Calculations on MgSnGe₂Sb₄ (Cm) (uniaxially strained by -3% along [010]) with LDA yield a volume of 24.5 Å^3/atom. Calculations on NaLiS₂ (P6₃/mmc) (+3% (0001) biaxial strain) with revTPSS yield a volume of 20.5 Å^3/atom. Calculations on TaNbO₄ (Cmmm) (external pressure of 4 GPa) with SevenNet-0 (machine-learned potential) yield a volume of 11.9 Å^3/atom. With PBE, we obtain for Fe₇Co (Pmmm) (remark: doubtful) a volume of 10.8 Å^3/atom. Calculations on PdPb₂ (I4/mcm) (uniaxially strained by -3% along [001]) with PET-OMat-S (machine-learned potential) yield a volume of 24.4 Å^3/atom. Measurements on unstrained PdPb2 (I4/mcm) find a volume of 22.95 Å³/atom (diffraction). With PET-MAD-S 1.6 (machine-learned potential), we obtain for Y3ScGa2N6 (Pmmm) a volume of 12.8 Å^3/atom. With MACE-MPA-0 (machine-learned potential), we obtain for Ge4SSe2Te (Pmm2) a volume of 24.2 Å^3/atom. Calculations on Zr₃Sn (Fm3̄m) (uniaxially strained by +4.5% along [111]) with PBEsol yield a volume of 21.8 Å^3/atom. As measured, unstrained Zr3Sn (Pm-3n) has a volume of 22.31 Å³/atom (diffraction). With PET-OMAD-S (machine-learned potential), we obtain for K₂SnTe₃ (Cmce) (-0.75% (010) biaxial strain) a volume of 34.6 Å^3/atom. Experiment gives unstrained K2SnTe3 (Cmce) a volume of 36.01 Å³/atom (170 K, diffraction). With PBE+D3(BJ), we obtain for 1T-SnSSe (uniaxially strained by +1.2% along [112̄0]) a volume of 24.2 Å^3/atom. Calculations on AgNiAsBr (R3m) with PBE yield a volume of 20.3 Å^3/atom. Calculations on TaNbFe₄Ga₂ (R3̄m) with MACE-MPA-0 (machine-learned potential) yield a volume of 13.2 Å^3/atom. Calculations on CaLaTi₂O₆ (Fm3̄m) with revPBE yield a volume of 12.3 Å^3/atom. With PBE, we obtain for Al₄PSb₂As (Pmm2) a volume of 26.1 Å^3/atom. Calculations on Mg2LaSbO6 (R-3) with MACE-MPA-0 (machine-learned potential) yield a volume of 13.2 Å^3/atom. With optB88-vdW, we obtain for HfSSe (P3̄m1) (external pressure of 2 GPa) a volume of 22.8 Å^3/atom. Calculations on InAl₇P₈ (R3m) with PBEsol yield a volume of 21.0 Å^3/atom. Calculations on Cd3ZnTe2Se2 (Pm) (-0.75% biaxial strain in the (001) plane) with PBE+D4 yield a volume of 30.0 Å^3/atom. Calculations on CdZn3S4 (P3m1) with PET-OMat-S+D3(BJ) (machine-learned potential) yield a volume of 20.8 Å^3/atom. With PBE, we obtain for In₆AlSb₇ (R3) a volume of 35.5 Å^3/atom. Calculations on Mg4GeSiO8 (P3m1) with rigid-ion Morse (force field) yield a volume of 11.1 Å^3/atom. Calculations on Hf3C2N (C2/m) with PET-OMAD-S (machine-learned potential) yield a volume of 12.0 Å^3/atom. With PBEsol, we obtain for Ga₃Al₂N₅ (I4̄m2) a volume of 11.0 Å^3/atom. With SevenNet-l3i5 (machine-learned potential), we obtain for Mn₂Fe₂Co (Cm) (+3.6% (001) biaxial strain) a volume of 11.0 Å^3/atom. With LDA+U, we obtain for SnZnPF (P4/mmm) a volume of 17.6 Å^3/atom. Calculations on BiInO2Te (I4mm) with PBE yield a volume of 19.8 Å^3/atom. With PBEsol, we obtain for Sn₂Si₃ (Imm2) (-0.5% (100) biaxial strain) a volume of 25.1 Å^3/atom. With PET-OMat-S (machine-learned potential), we obtain for CoPd₂Si₆ (I4/mmm) a volume of 15.0 Å^3/atom. With revTPSS, we obtain for LiBiO3 (R-3c) (at 2.5 GPa) a volume of 11.9 Å^3/atom. Calculations on SrAgSH (P4/nmm) with SevenNet-0 (machine-learned potential) (remark: doubtful: it relaxed to a cell whose proportions differ from the given one's by over 8%) yield a volume of 18.4 Å^3/atom. With r2SCAN, we obtain for SnGe₂Si₃N₈ (Pm) (-1.2% (010) biaxial strain) a volume of 11.6 Å^3/atom. With MACE-MPA-0 (machine-learned potential), we obtain for ZrSiGe₂ (Pmm2) a volume of 19.8 Å^3/atom.